Computed values

chromium(II) oxide (P42/mmc, #131)
functional: r²SCAN
remark: not the ground state
volume per atom: 11.7 Å³ per atom

HfNi4Hg (F-43m, #216)
functional: r²SCAN
mass density: 12.89 g/cm^3
mean NN distance: 2.545 angstrom
lattice parameter a: 6.814 angstrom
mean distance between the mercury site and the 16 closest atoms: 2.856 angstrom

lead metastannate (I4/m, #87), under 5 GPa pressure
functional: r²SCAN
volume per atom: 15.3 Å³ per atom
experiment: PbSnO3 (Fd-3m) at ambient pressure: volume = 15.39 Å³/atom (diffraction)

In2Al6As7Bi (P3m1)
functional: SCAN+rVV10
density of states within about 0.4 eV of the Fermi energy: 0.132 states/eV per atom

Y2Co4Si3P (P4mm, #99), opposite spins on successive (001) layers
functional: SOGGA
volume per atom: 13.8 Å³ per atom

SrPtCuGe2 (I-4m2, #119)
functional: r²SCAN
E_f: -0.61 eV per atom

SrSnO3 (Imma), +2.4% uniaxial strain along [010]
functional: rigid-ion Morse (force field)
volume per atom: 13.6 Å³ per atom
experiment: unstrained SrSnO3 (Pnma): volume = 13.13 Å³/atom (diffraction)

Al2SnTe (I-42d, #122)
functional: TM
volume per atom: 29.6 Å³ per atom

Hg2Zn2Se3Te (C2, #5)
functional: PET-OMAD-S (machine-learned potential)
E_f: -0.38 eV per atom

C8H2Cl4O4 (C2/m), at 4.5 GPa
functional: BEEF-vdW
volume per atom: 12.7 Å³ per atom

Ni2In3 (P-3m1, #164)
functional: SCAN
density of states within about 0.2 eV of the Fermi energy: 0.301 states/eV per atom

WMoSSe2Te (P3m1, #156), -2% biaxial strain parallel to (0001)
functional: r2SCAN+D3(BJ)
lattice parameter a: 3.255 angstrom
c: 26.53 angstrom
mass density: 8.152 g/cm^3
mean NN distance: 2.536 angstrom
distance from selenium to the closest atom in its first coordination shell: 2.517 angstrom
longest Se–neighbour distance in the first coordination sphere: 2.522 angstrom

Mg2AgGaSeS3 (Cm, #8)
functional: LDA
calculated min. direct gap: 1.776 eV

Hf3RhMn2Al3 (P-62m, #189)
functional: GGA-PBEsol
magnetic moment per atom: 0.28 μB per atom

Mg3Zn4Se7 (R3m, #160)
functional: GGA-PBEsol
volume per atom: 23.9 Å³ per atom

Sc3As2Se (P63/mmc, #194)
functional: revTPSS
density of states within about 0.4 eV of the Fermi energy: 0.311 states/eV per atom